Computed values

Within r2SCAN, Sc2TaNbO8 (P2) is found to have an electron effective mass m* of 2.03 mₑ.

YNbO4 (I-4m2) (-1% uniaxial strain along [110]) was studied in MACE-MPA-0 (machine-learned potential), where its strain energy equals 0.430 meV per atom and its applied uniaxial stress (σ > 0 for tension) equals -0.892 GPa.

Within PET-OMAD-S (machine-learned potential), TeSe5 (C2) (+1.5% biaxial strain in the (010) plane) is found to have an average volume per atom of 25.7 Å3/atom.

Within HSE06, InTe (P6_3/mmc) (on the lattice of InSe) is found to have a calculated Eg of 0.71 eV. Experiment gives unstrained InTe (I4/mcm) a band gap of 0.22 eV (polycrystal, optical absorption).

YGa3N4 (Cmmm) was studied in PBE, where its mass per unit volume equals 6.623 g/cm^3, its avg. NN distance rNN equals 2.146 Å, its a equals 6.334 Å, its lattice parameter b equals 8.712 Å, its c equals 3.218 Å and its Ga-site bond length averaged over the 6 nearest neighbours equals 2.203 Å.

Within PBE, InGaAl2Sb4 (P-4m2) (remark: doubtful: the gap is so narrow that the bands may be inverted) is found to have an electron effective mass m* of 0.02 mₑ.

Ca2Pb3Sn3 (P-4m2) (+0.75% biaxial strain in the (001) plane) was studied in PET-OMAD-S (machine-learned potential), where its strain energy equals 0.494 meV per atom and its average in-plane stress (tensile positive) equals 0.366 GPa.

Ge5Si3C2 (R3m) (-1.5% biaxial strain in the (0001) plane) was studied in PBEsol, where its a equals 3.569 Å, its c equals 45.93 Å, its mass per unit volume equals 4.635 g/cm^3, its avg. NN distance rNN equals 2.146 Å, its shortest Si nearest-neighbour distance equals 2.121 Å and its longest Si bond length in the first coordination shell equals 2.401 Å.